Simulation summary

According to PBEsol, Fe2Pt2PdNi3 in #25 (-4.5% uniaxial strain along [001]) has a net moment of 1.1 μB/atom.
At the r2SCAN+D3(BJ) level, P in #64 shows a volume of 19 Å³/atom. Experimentally, it has a volume of 19.03 Å³/atom (293 K, diffraction).
At the PBEsol level, BaCa2F6 in #164 (-1.6% biaxial strain in the (0001) plane) shows a volume of 15 Å³/atom.
At the r2SCAN+rVV10 level, LaRu3Sn2 in P6/mmm shows a calculated band gap of 0.0 eV.
According to LAK, Pt2SSe3 in P21/m (remark: doubtful: it includes the strain energy of another functional's geometry) has an energy of formation of -0.4 eV/atom.
According to optB88-vdW, TaTiAl6 in P-6m2 has a density of states within about 0.2 eV of the Fermi level of 0.595 states/eV per atom.
At the PBE level, Ga2AlPAs2 in #156 shows a lattice constant a of 4.005 Å, a lattice constant c of 9.800 Å, a density of 4.237 g/cm³, a mean distance to the nearest neighbour of 2.432 Å, a shortest distance from As to its first shell of neighbours of 2.460 Å and a longest distance from As to its first shell of neighbours of 2.484 Å.
At the PBEsol level, ScNbO4 in #4 shows a mean distance from the Sc site to its 7 nearest neighbours of 2.154 Å.
According to LAK, HfZr in P-6m2 has a density of states within about 0.2 eV of the Fermi level of 0.680 states/eV per atom and a mean Fermi velocity of 4.193 10⁵ m/s.
According to PBE, KLaTi2O6 in #38 (at 8 GPa) has a longest distance from O to its first shell of neighbours of 2.005 Å and a change in volume of -4.772 %.
According to WC, Hg3Zn3SeTe5 in #156 (remark: doubtful: it includes the strain energy of another functional's geometry) has an energy of formation of -0.2 eV/atom.
At the r2SCAN level, Mn3O4 in Fd-3m shows a density of states within about 0.4 eV of the Fermi level of 0.571 states/eV per atom, a spin polarisation near the Fermi level of 99.95 % and a largest spin moment on one atom of 3.892 μB. Experimentally, Mn3O4 (I41/amd) has an ordered moment of 4.2 μB (give or take 0.1, for Mn²⁺ on the tetrahedral site, the largest, at 10 K, by neutron diffraction, on a powder of the natural mineral).